Formula & Symmetry & System & Method & Remark & Result & measured \\
\hline
ordered Ge$_{0.5}$Si$_{0.5}$O$_{2}$ & Cmmm & uniaxial strain ∥ [100]: -1.6% & HSE06@PBE & - & calculated energy gap 5.1 eV & - \\
CN$_{3}$Nb$_{4}$ & Cmmm & under +3% shear between [001] and [100] & vdW-DF & - & density of electronic states g(E) within roughly 0.2 eV on either side of the Fermi level 0.433 states/eV per atom; strain energy E$_{s}$ 6.077 meV/atom; stress in shear 5.697 GPa & - \\
ordered Ga$_{0.5}$Al$_{0.5}$N & P4/mmm & uniaxial [001] strain of -3%, laterally clamped & DFT-PBE & - & average distance from each atom to its closest neighbor 2.027 Å; shortest Ga nearest-neighbour distance 2.027 Å; d$_{max}$ from Ga to its first coordination shell 2.088 Å & - \\
SnPtSSe3 & P3m1 & - & r2SCAN+D3(BJ) & - & a-axis length 3.729 Å; c-axis lattice parameter 11.51 Å; calculated density 6.985 g/cm3; average distance from each atom to its closest neighbor 2.569 Å & - \\
CSi$_{7}$ & P3m1 & - & DFT-PBEsol & - & density of electronic states g(E) within roughly 0.2 eV on either side of the Fermi level 0.109 states/eV per atom & - \\
ordered CuAl$_{0.5}$Ga$_{0.5}$O$_{2}$ & P$\bar{3}$m1 & - & DFT-r2SCAN & - & calculated direct band gap 2.649 eV & - \\
MgMnO3 & R-3 & - & PBEsol+U & - & net magnetic moment μ 0.0 μ_B/atom & - \\
Pb$_{5}$Si$_{2}$Sn & P3m1 & - & PET-OMat-S (machine-learned potential) & - & single-crystal elastic constant C44 10.61 GPa & - \\
Fe$_{2}$O$_{6}$PbTi & R3 & - & PBE+U & - & calculated direct band gap 1.679 eV & - \\
CdNiO$_{4}$ & Amm2 & pressurized to 10 GPa & PBE+D3(BJ) & - & density of electronic states g(E) within roughly 0.2 eV on either side of the Fermi level 0.471 states/eV per atom; near-E$_{F}$ spin polarization -16.14 %; largest single-site spin moment (m$_{max}$) 0.149 μB & - \\
BaLaO$_{6}$RuSr & R3 & -1.5% biaxial strain parallel to (0001) & AM05 & - & largest single-site spin moment (m$_{max}$) 1.874 μB & - \\
Ni$_{2}$Pt$_{3}$Ru$_{5}$ & P2/m & - & MACE-MPA-0 (machine-learned potential) & - & lowest optical phonon frequency at Γ (imaginary shown as negative) 75.83 cm^-1 & - \\
CuInSSe & R3m & uniaxial strain ∥ [11$\bar{2}$0]: +0.5% & DFT-PBE & - & c-axis lattice parameter 20.09 Å; calculated density 5.104 g/cm3; average distance from each atom to its closest neighbor 2.446 Å; shortest Se nearest-neighbour distance 2.663 Å; d$_{max}$ from Se to its first coordination shell 2.667 Å; ⟨ε$_{⊥}$⟩ -0.166 % & - \\
Ti2Te3 & P-31c & -1.6% uniaxial strain along [0001] & PET-OMat-S (machine-learned potential) & - & atomic volume 25 Å³ per atom & - \\
S$_{6}$Sn$_{2}$Zr & - & two-dimensional crystal & DFT (LDA) & - & calculated direct band gap 1.249 eV & - \\
Ag$_{3}$Co$_{2}$CuSn$_{2}$ & Pm & keeping the Ag$_{3}$CuPd$_{2}$Sn$_{2}$ lattice & vdW-DF-cx & - & net magnetic moment μ 0.2 μ_B/atom & - \\
MgPb$_{2}$Se$_{2}$Te & P$\bar{3}$m1 & uniaxial strain ∥ [0001]: +0.8% & PET-MAD-S 1.6 (machine-learned potential) & - & strain energy E$_{s}$ 0.311 meV/atom; stress along the uniaxial loading direction (positive for tension) 0.449 GPa & - \\
TaSiC2 & P3m1 & +3% biaxial strain in the (0001) plane & DFT (LDA) & - & density of electronic states g(E) within roughly 0.2 eV on either side of the Fermi level 0.500 states/eV per atom; average v$_{F}$ 3.387 10⁵ m/s & - \\
epsilon-Ti2N & P42/mnm & +3% uniaxial strain along [100], other dimensions held & DFT-PBEsol & - & density of electronic states g(E) within roughly 0.2 eV on either side of the Fermi level 0.507 states/eV per atom & - \\
ordered In$_{0.75}$Ga$_{0.25}$N & P6$_{3}$mc & +1% biaxial strain parallel to (10$\bar{1}$0) & DFT (LDA) & - & atomic volume 14 Å³ per atom & - \\
GeO$_{6}$Si$_{2}$ & C2 & - & PBEsol+D3(BJ) & doubtful: it includes the strain energy of another functional's geometry & E$_{form}$ -2.4 eV per atom & - \\
Co$_{9}$NbTa$_{2}$ & P$\bar{3}$m1 & - & DFT-r2SCAN & - & density of electronic states g(E) within roughly 0.4 eV on either side of the Fermi level 0.837 states/eV per atom & - \\
Al$_{4}$Rh & I4/m & - & MACE-MPA-0 (machine-learned potential) & - & atomic volume 15 Å³ per atom & - \\
Fe$_{6}$Ge$_{6}$Zr & P6/mmm & -2.4% biaxial strain parallel to (11$\bar{2}$0) & MACE-MPA-0 (machine-learned potential) & - & atomic volume 13 Å³ per atom & unstrained Fe6Ge6Zr (P6/mmm): volume 13.59 Å³/atom (diffraction) \\